Simulation summary

L10 PtCo, uniaxially strained by +2% along [001], zero transverse strain; optB88-vdW; density of electronic states g(E) within roughly 0.2 eV on either side of the Fermi level: 1.146 states/eV per atom; Fermi-surface average of v_F: 3.791 10⁵ m/s; spin polarization P close to the Fermi level: -64.63 %; largest single-site spin moment (m_max): 1.866 μ_B; strain energy: 4.921 meV/atom; stress along the uniaxial loading direction (positive for tension): 5.731 GPa [expt.: PtCo (P4/mmm): ordered moment = 1.7 μB (for Co, on a powder)]
Rb3P (P6/mmm); WC; calculated band gap: 0.00 eV
FeGa2Te4 (P-42m), -3.6% uniaxial strain along [001], other dimensions held; PBEsol+DMFT (remark: not the ground state); calculated band gap: 0.00 eV
NaGaGeO4 (I-4); HSE; calculated E_g^dir: 5.306 eV; harmonic average of the effective mass of holes over crystal directions: 2.480 m₀
Al3PSb2 (P3m1), at 3 GPa; HLE17; calculated band gap: 0.98 eV
Cu2CdSnSeTe3 (Cm), +3% uniaxial strain along [010], other dimensions held; MACE-MPA-0 (machine-learned potential) (remark: without LO-TO splitting); ω_max(Γ): 180 cm-1
NbHf2Se2Te4 (P3m1), +1% strain applied along the [11-20] axis; r2SCAN+D3(BJ)-ATM; mean atomic volume: 27.9 Å^3/atom
AlCuTi (Imma); GGA-PBEsol; enthalpy of formation: -0.33 eV per atom
SnTi3CGe3 (P3m1); r²SCAN; crystal density: 5.500 g/cm^3; average nearest-neighbor distance ⟨d_NN⟩: 2.354 Å; a-axis lattice constant: 3.191 Å; lattice parameter c: 16.85 Å; avg. 1NN shell distance (Ti site): 2.607 Å
HgCdC4N4S4 (I-4), +3% uniaxial strain along [100], other dimensions held; GGA-PBEsol; static k value: 5.7
ZrTiGe (P4/nmm); PET-OMat-S (machine-learned potential); mean atomic volume: 18.7 Å^3/atom
MnCo2Sn (Fm-3m), +3% uniaxial strain along [110]; OFR2; density of electronic states g(E) within roughly 0.2 eV on either side of the Fermi level: 0.377 states/eV per atom; Fermi-surface average of v_F: 4.980 10⁵ m/s; spin polarization P close to the Fermi level: 63.32 %; largest single-site spin moment (m_max): 3.287 μ_B [expt.: unstrained MnCo2Sn (L2_1, Fm-3m): ordered moment = 3.6 μB (for Mn)]